H3SI in R3m / rev-vdW-DF2 / volume per atom 17.9 A^3/atom
MoTiSiGe3 in C2, -2.25% biaxial strain in the (010) plane / DFT-r2SCAN / volume per atom 14.7 A^3/atom
Mg2Zn5S7 in R3m / DFT-HSE06 / volume per atom 20.7 A^3/atom
TaNi in P4/nmm, biaxially strained by -0.75% in the (001) plane / DFT-PBEsol / volume per atom 14.0 A^3/atom
Ti2ZrS4Se2 in P3m1, biaxially strained by -0.5% in the (0001) plane / rVV10 / volume per atom 21.6 A^3/atom
Pt3Pd3Ge2Si in P-6 / DFT-PBEsol / volume per atom 14.8 A^3/atom
RaAuSeF in P4/nmm, -1% biaxial strain in the (110) plane / DFT-r2SCAN / volume per atom 23.4 A^3/atom
Mo2RhCu in Pmmm / DFT-r2SCAN / volume per atom 14.1 A^3/atom
ordered Ti0.5Zr0.5Se1.5Te0.5 in P3m1 / DFT (LDA) / volume per atom 22.4 A^3/atom
Ir4Ga3Ge in P4/mmm / DFT-PBEsol / volume per atom 13.9 A^3/atom
A15 V3Sn, biaxially strained by +1% in the (001) plane / CHGNet 0.3.0 (machine-learned potential) / volume per atom 15.4 A^3/atom [experiment: unstrained V3Sn (Pm-3n): volume 15.35 Å³/atom (diffraction)]
ordered AlP0.5As0.5 in P-4m2 / GFN1-xTB (tight binding) / volume per atom 21.4 A^3/atom
HfSe2IBr in C2 / BEEF-vdW / volume per atom 33.0 A^3/atom
Sb2STe2 in C2/m / DFT (LDA) / volume per atom 28.5 A^3/atom
ZnSe (zinc selenide) in R3m / Stillinger-Weber (force field) / volume per atom 22.8 A^3/atom [experiment: ZnSe (F-43m): volume 22.55 Å³/atom (diffraction)]
In3SbTe2 (IST) in Immm, at a pressure of 0.5 GPa / vdW-DF2 / volume per atom 34.0 A^3/atom
Ta3W2Ru in P4/mmm / DFT-r2SCAN / volume per atom 16.5 A^3/atom
calcite-type magnesium carbonate, at a pressure of 5 GPa / DFT (LDA) / volume per atom 8.6 A^3/atom [experiment: MgCO3 (R-3c) at ambient pressure: volume 9.32 Å³/atom (diffraction)]
ordered Mg0.2Zn0.8Se0.2Te0.8 in R3m, at a pressure of 1 GPa / DFT-PBEsol / volume per atom 27.2 A^3/atom
TeS2 (tellurium disulfide) in R-3m, biaxially strained by -3% in the (0001) plane / PET-OMAD-S+D3(BJ) (machine-learned potential) (remark: doubtful: it relaxed to a cell whose proportions differ from the given one's by over 8%) / volume per atom 21.7 A^3/atom
Cd2Zn2S3Se in Cmm2, +3.6% uniaxial strain along [010] / DFT (LDA) / volume per atom 22.4 A^3/atom
3C-SiC in F-43m, -0.5% biaxial strain in the (111) plane / DFT-PBEsol / volume per atom 10.2 A^3/atom [experiment: unstrained SiC (F-43m): volume 10.35 Å³/atom (diffraction)]
ZrZn5 in P2/m / vdW-DF3-opt1 / volume per atom 15.3 A^3/atom
Sn in Cmcm / DFT (LDA) / volume per atom 35.6 A^3/atom [experiment: Sn (I41/amd): volume 27.06 Å³/atom (298 K, diffraction)]